Within PBE+D3(BJ), As1 Cd1 Te3 [C2/m] is found to have a calculated density of 6.144 g/cm3, an average nearest-neighbor distance of 2.660 Å, a unit-cell edge length a of 7.016 Å, a b-axis lattice constant of 12.21 Å, a c of 7.551 Å and an interaxial angle β in the conventional cell of 107.6 °.

Within DFT-PBEsol, Ce [Fm-3m] (started as C2/m) is found to have a cell volume per atom of 24 Å³ per atom. As measured, Ce (P63/mmc) has a volume of 34.38 Å³/atom (diffraction).

Within Stillinger-Weber (force field), zinc blende ZnS [F-43m] (+1% biaxial strain in the (111) plane) is found to have a cell volume per atom of 20 Å³ per atom. In the lab, unstrained ZnS (F-43m) shows a volume of 19.09 Å³/atom (diffraction).

As1 Mg3 P1 [Pmm2] was studied in DFT-PBEsol, where its longest As bond length in the first coordination shell equals 2.702 Å.

Within HSE06@PBE, orthorhombic PbO (+6.75% shear strain between [001] and [100]) is found to have a theoretical smallest direct gap of 2.992 eV. Experimentally, unstrained PbO (P4/nmm) has a smallest direct gap of 2.84 eV (300 K, optical absorption).

Within DFT-PBE, In3AlO6 [R3] (R3 order with 50% unlike pairs) is found to have a cell volume per atom of 12 Å³ per atom.

Within DFT-HSE06, Fe1 Pb2 Se2 Te1 [P3m1] is found to have a theoretical band gap of 0.0 eV.

Within DFT-PBE, C54 TiSi2 [Fddd] (+1% biaxial strain in the (001) plane) is found to have a mean density of states in a window of roughly ±0.2 eV centred on E_F of 0.372 states/eV per atom, an E_strained − E_unstrained of 2.311 meV/atom and a mean in-plane normal stress in the tension-positive convention of 3.115 GPa.

Within SCAN, Mg7Li [P-6m2] (-0.5% biaxial strain in the (0001) plane) is found to have a mean density of states in a window of roughly ±0.2 eV centred on E_F of 0.355 states/eV per atom.

S2 Ti1 [P-3m1] (+1.2% uniaxial strain along [1-100]) was studied in PBE+D3(BJ) (remark: without LO-TO splitting), where its highest Γ-point phonon frequency equals 376 cm^-1.

Within PET-OMat-S (machine-learned potential), Al2 B3 N5 [Cm] (-4.5% biaxial strain in the (001) plane) is found to have a cell volume per atom of 8 Å³ per atom.

Within DFT-PBEsol, Mn5 S8 [C2/m] is found to have a mean density of states in a window of roughly ±0.4 eV centred on E_F of 0.666 states/eV per atom, a spin polarization near E_F of 1.25 % and a maximum spin magnetic moment on a single atom of 2.067 Bohr magnetons.

ZrPtNi2Si4 [Pm] (at 8 GPa) was studied in DFT-PBEsol, where its unit-cell edge length a equals 4.688 Å, its b-axis lattice constant equals 3.616 Å, its c equals 6.266 Å, its calculated density equals 8.100 g/cm3, its average nearest-neighbor distance equals 2.345 Å and its min. Ni–1NN distance equals 2.242 Å.

ZnGeSn2P4 [I-4] was studied in DFT-PBE, where its formation energy equals 0.0 eV per atom.

Within SCAN, Al4 N6 Sc1 Y1 [Cm] (-0.75% biaxial strain in the (001) plane) is found to have a hole conductivity effective mass (directional harmonic mean) of 0.508 m_e.

Within HSE06@PBE, Al2 S4 Zn1 [I-4] is found to have a theoretical smallest direct gap of 4.329 eV.

Br5 Cl1 Cs2 Pb2 [Fmm2] (-0.8% biaxial strain in the (010) plane) was studied in SevenNet-l3i5 (machine-learned potential), where its E_strained − E_unstrained equals 0.536 meV/atom and its mean in-plane normal stress in the tension-positive convention equals -0.264 GPa.

Within r2SCAN+rVV10, I2 O1 Te1 V2 [P4mm] (at 4 GPa) is found to have a mean density of states in a window of roughly ±0.2 eV centred on E_F of 0.647 states/eV per atom.

Ag2 La1 [P6/mmm] was studied in SCAN, where its mean density of states in a window of roughly ±0.2 eV centred on E_F equals 0.751 states/eV per atom and its mean carrier speed at the Fermi energy equals 4.713 10⁵ m/s.

Hf1 S8 Sn3 [P-4m2] (at 6 GPa) was studied in r2SCAN+D3(BJ), where its volumetric strain equals -8.845 %.

Si5 Sn3 [R3m] was studied in SevenNet-0 (machine-learned potential), where its VRH shear modulus G equals 19.48 GPa, its Young's modulus (Voigt–Reuss–Hill average) equals 52.63 GPa, its elastic stiffness coefficient c11 equals 86.38 GPa, its elastic stiffness coefficient c12 equals 48.67 GPa, its elastic stiffness coefficient c13 equals 42.11 GPa and its elastic stiffness coefficient c33 equals 91.07 GPa.

Cd2SeTe [R3m] (-1.2% biaxial strain in the (0001) plane) was studied in DFT-PBEsol (remark: doubtful: the gap is so narrow that the bands may be crossed or inverted), where its theoretical smallest direct gap equals 0.104 eV.

Al1 As1 Ga1 Sb1 [Pm] was studied in SevenNet-0 (machine-learned potential), where its lowest optical phonon frequency at Γ (imaginary shown as negative) equals 49.02 cm^-1.

Within optB88-vdW, Cd4 Te5 Zn1 [Imm2] is found to have a hole conductivity effective mass (directional harmonic mean) of 0.132 m_e.

An atomically thin sheet of Bi2 Cl2 I1 P1 was studied in DFT-HSE06, where its E_vac − E_VBM equals 5.6 eV.

Within DFT-PBE, O6 Pb1 Si1 Ti2 [P4/mmm] is found to have a theoretical smallest direct gap of 1.762 eV.

Within DFT-PBE, C1 N4 Ta2 V3 [P3m1] (+2.4% biaxial strain in the (10-10) plane) is found to have a c of 14.07 Å, a calculated density of 9.565 g/cm3, an average nearest-neighbor distance of 2.127 Å, a min. V–1NN distance of 2.084 Å, a longest V bond length in the first coordination shell of 2.195 Å and an ε_zz (z normal to the (10-10) plane) of -1.190 %.

Within DFT-PBE, Ag1 As1 O3 [C2/c] (+5.4% shear strain between [100] and [010]) is found to have an average nearest-neighbor distance of 1.808 Å, a min. O–1NN distance of 1.665 Å and a longest O bond length in the first coordination shell of 1.812 Å.

Within MACE-MPA-0 (machine-learned potential), Ga1 N2 Y1 [P3m1] is found to have a cell volume per atom of 15 Å³ per atom.

Hf1 O8 Si2 Sn1 [Cm] was studied in WC (remark: doubtful: it includes the strain energy of another functional's geometry), where its ΔE relative to the Pm ordered structure (22% unlike pairs) equals 0.639 meV/atom.

Within HSE06@PBE, Hf3 O8 Zr1 [Amm2] (-0.8% biaxial strain in the (001) plane) is found to have a theoretical smallest direct gap of 6.496 eV.

Within MACE-MPA-0 (machine-learned potential), Co3 Ge1 Si2 Ti3 [P-62m] (+1% uniaxial strain along [1-100]) is found to have a cell volume per atom of 13 Å³ per atom.